Ti2AlSb3 (P-4m2) was studied in MACE-MPA-0 (machine-learned potential), where its Voigt–Reuss–Hill shear modulus equals 55.81 GPa, its Young's modulus (Voigt–Reuss–Hill average) equals 138.8 GPa, its second-order elastic constant C11 equals 163.8 GPa, its second-order elastic constant C12 equals 84.32 GPa, its second-order elastic constant C13 equals 46.12 GPa and its second-order elastic constant C33 equals 142.3 GPa.

Within PBEsol, MgCdAs4 (F222) is found to have an isotropic aggregate V_S of 1.875 km/s and a Debye temperature from elastic constants of 216.1 K.

YPdP (F-43m) was studied in PET-MAD-S 1.6+D3(BJ) (machine-learned potential), where its heat of formation equals -1.21 eV per atom.

Zr3S4Te2 (P3m1) was studied in vdW-DF3-opt2, where its cell volume per atom equals 24.8 Å3/atom.

LiMgBO3 (P-1) was studied in optPBE-vdW (remark: doubtful: it includes the strain energy of another functional's geometry), where its heat of formation equals -2.73 eV per atom.

Within HSE06, TiHfB2 (Amm2) is found to have a density of states within about 0.2 eV of the Fermi energy of 0.351 states/eV per atom, a Fermi velocity averaged over the Fermi surface of 5.749 10⁵ m/s, a Voigt–Reuss–Hill shear modulus of 193.0 GPa, a Young's modulus (Voigt–Reuss–Hill average) of 444.8 GPa, a VRH Poisson's ratio of 0.152 and a longitudinal acoustic velocity (polycrystalline average) of 7.323 km/s.

Co2GaAl (P4/mmm) was studied in PBEsol, where its computed VBM–CBM gap equals 0.00 eV.

Within HSE06, Ti2SiC (P4/mmm) (under uniaxial strain of -1% in the [100] direction) is found to have a cell volume per atom of 13.0 Å3/atom.

BaRhSbO6 (P312) was studied in HISS (remark: doubtful), where its electron band mass equals 2.80 m_e.

Within PET-OMat-S+D3(BJ) (machine-learned potential), ScAl3N4 (Pm) (+3% biaxial strain in the (100) plane) is found to have a cell volume per atom of 11.6 Å3/atom.

In3Ga3S3Te2Se (P31m) was studied in SevenNet-0+D3(BJ) (machine-learned potential), where its cell volume per atom equals 26.4 Å3/atom.

MnIr2 (Cmmm) (under uniaxial strain of +3.6% in the [010] direction) was studied in r2SCAN, where its lowest zone-center optical phonon frequency (negative if imaginary) equals 97.22 cm-1.

Within r2SCAN, rhombohedral KNbO3 (+4.5% uniaxial deformation along [11-20], cell otherwise fixed) is found to have a computed VBM–CBM gap of 2.82 eV.

Within PBE0, GaAl2P3 (I-4m2) (at 2 GPa) is found to have a computed smallest valence-to-conduction band gap at the same k-point of 3.269 eV.

La3AlS (Pm-3m) was studied in HSE06, where its VRH Poisson's ratio equals 0.272, its longitudinal acoustic velocity (polycrystalline average) equals 4.486 km/s, its isotropic aggregate V_S equals 2.511 km/s and its Debye temperature from elastic constants equals 260.0 K.

CdZn3Se2Te2 (P3m1) was studied in r2SCAN, where its lowest zone-center optical phonon frequency (negative if imaginary) equals 28.42 cm-1, its lattice thermal conductivity (κ_xx + κ_yy + κ_zz)/3 at 300 K equals 4.610 W/(m K), its κ_ph(300 K) perpendicular to the c axis equals 5.130 W/(m K), its κ_ph ∥ c at 300 K equals 3.569 W/(m K) and its isotopically pure lattice thermal conductivity κ_pure at 300 K, averaged over x, y and z equals 4.737 W/(m K).

ScSH (P-6m2) was studied in LDA, where its computed smallest valence-to-conduction band gap at the same k-point equals 0.655 eV.

Within HSE06, La2InGa3Al4 (Amm2) (under uniaxial strain of +1.6% in the [001] direction) is found to have a density of states within about 0.2 eV of the Fermi energy of 0.433 states/eV per atom, an energy difference ΔE with respect to the unstrained lattice of 1.204 meV/atom and a uniaxial tensile stress (negative in compression) of 1.064 GPa.

Ti4W (R-3m) was studied in PBEsol, where its density of states within about 0.2 eV of the Fermi energy equals 1.371 states/eV per atom.

Experiment gives Mg3NSb (Pm-3m) a smallest direct gap of 1.3 eV (film, 295 K, optical absorption onset). Within TM, antiperovskite Mg3NSb (lattice fixed to that of Mg3NBi) is found to have a computed smallest valence-to-conduction band gap at the same k-point of 0.935 eV.

Within PET-OMAD-S+D3(BJ) (machine-learned potential), W4Se3STe4 (Cm) is found to have a cell volume per atom of 21.0 Å3/atom.

Ag2Au2TeSe (Cmm2) was studied in r²SCAN+D3(BJ), where its mean bond length at the Au site for 6-fold coordination equals 2.773 angstrom.

Within DD-r²SCANH, Na3PO4 (I-42m) is found to have a computed VBM–CBM gap of 8.57 eV.

Hf4RhZn (P4/mmm) was studied in PBEsol, where its lowest zone-center optical phonon frequency (negative if imaginary) equals 62.53 cm-1, its basal-plane resistivity due to electron-phonon scattering at 300 K equals 22.75 μΩ-cm, its phonon-limited resistivity along the c axis at 300 K equals 44.04 μΩ-cm, its electron-phonon coupling constant λ equals 0.358 and its electronic mean free path at T = 300 K equals 5.767 nm.